DFT results

## TaNiAgAl (F-43m)
DFT (r2SCAN) results
density of states within about 0.2 eV of the Fermi level: 0.547 states/eV per atom
mean Fermi velocity: 3.254 10⁵ m/s

## Ag6Cu (R-3)
hybrid DFT (HSE06) results
volume: 17.0 Å³ per atom

## SO2 (Aea2), at 3 GPa
HSE06+D3 results
volume: 15.3 Å³ per atom
expt.: SO2 (Aea2) at ambient pressure: volume 18.45 Å³/atom (143 K, diffraction)

## CdPbMg2O4 (Pmm2)
MS0 results
remark: doubtful: it includes the strain energy of another functional's geometry
formation energy: -1.64 eV per atom

## ordered In0.5Ga0.5P0.75As0.25 (Pm), (001) biaxial strain, ε = -0.75%
DFT (r2SCAN) results
hole mass (harmonic mean over directions): 0.175 m_e
energy relative to the unstrained cell: 1.432 meV/atom
mean in-plane stress, positive in tension: -1.211 GPa

## Ca2ScBiO6 (Fm-3m)
DFT (r2SCAN) results
electron effective mass: 0.51 electron masses

## Cs2TiWN4 (I-4)
MS-PBEl results
remark: doubtful
formation energy: -0.71 eV per atom

## ordered InP0.4As0.6 (I-4m2), (110) biaxial strain, ε = -0.8%
hybrid DFT (HSE06) results
volume: 27.0 Å³ per atom